* CaTe (P6_3/mmc), under a pressure of 1.5 GPa, initially wurtzite-type: QSGW calculated energy gap 3.9 eV [experiment: CaTe (Fm-3m) at ambient pressure: optical gap = 4.1 eV]
* CsMgAgTe2 (I-4m2): HSE calculated smallest valence-to-conduction band gap at the same k-point 2.462 eV, directionally averaged hole effective mass (harmonic mean) 0.517 m_0
* HfMg6O8 (Fm-3m): r²SCAN+D3(BJ) ε_s 11
* AlInB2N4 (Pm), keeping the GaAlB2N4 lattice: M05 calculated energy gap 5.0 eV
* AlSc3Si2 (Immm), sheared by +3.38% between the [100] and [010] axes: SevenNet-0 (machine-learned potential) (remark: without LO-TO splitting) highest optical phonon frequency at Γ 333 cm⁻¹
* In2AgZr (P4/mmm): GGA-PBEsol density of states within about 0.2 eV of the Fermi energy 0.384 states/eV per atom, mean carrier speed at the Fermi energy 5.763 10⁵ m/s, Voigt–Reuss–Hill shear modulus 50.69 GPa, modulus of elasticity (Hill average) 130.3 GPa, elastic stiffness c11 152.3 GPa, elastic stiffness c12 72.45 GPa
* ZnHg2Cd2Se5 (R3m): BEEF-vdW lowest optical phonon frequency at Γ (imaginary shown as negative) 15.38 cm⁻¹
* BaS (P6_3/mmc): r²SCAN lowest optical phonon frequency at Γ (imaginary shown as negative) 77.57 cm⁻¹, Tr(κ_L)/3 at 300 K 4.768 W/mK, lattice thermal conductivity perpendicular to the c axis at 300 K 4.576 W/mK, lattice thermal conductivity parallel to c (300 K) 5.152 W/mK, orientation-averaged phonon thermal conductivity at 300 K for isotopically pure material 4.791 W/mK
* AuAgTa10 (C2/m): r²SCAN mean Au–neighbor distance (14 nearest neighbors) 3.041 Å, mean Ag–neighbor distance (14 nearest neighbors) 3.039 Å
* Al3Ga2InSb6 (Pmm2): MS-PBEl formation energy -0.2 eV per atom
* SnNi2Y2 (Immm): WC density of states within about 0.2 eV of the Fermi energy 0.750 states/eV per atom
* MgSr7Si4 (P-43m): GGA-PBEsol (remark: doubtful: the cell and its end members may not have kept one structure) excess enthalpy over a mechanical mixture of Fm-3m Mg2Si and Fm-3m Sr2Si 36.70 meV per atom
* MgPb2SnS4 (P2/m): LDA calculated energy gap 0.0 eV
* Ra3Sr3SO5 (Cm): r²SCAN highest zone-center phonon frequency of the computed cell 383.7 cm⁻¹, excess enthalpy over a mechanical mixture of R-3m RaSrS2 and R-3m RaSrO2 55.04 meV per atom
* Mn3V2Ti (P4/mmm): GGA-PBEsol magnetization M 0.1 Bohr magnetons per atom
* TlCuSe (P4/nmm): LDA (remark: without LO-TO splitting) highest optical phonon frequency at Γ 172 cm⁻¹